Calculated properties

* orthorhombic germanium(II) sulfide, atomically thin sheet, 3-layer stack: rev-vdW-DF2 ionization potential 5.10 eV [lab value: GeS (orthorhombic (GeS-type, Pnma)): ionisation energy 5.7 eV (photoemission)]
* BaEuTi2O6 in I-42m: MACE-MPA-0 (machine-learned potential) energy of formation -3.25 eV per atom
* Fe4Ni in I4/m: MACE-MPA-0 (machine-learned potential) volume 11.8 Å³ per atom
* hafnium(IV) silicate in Cmmm: SCAN hole mass (harmonic mean over directions) 1.725 m_e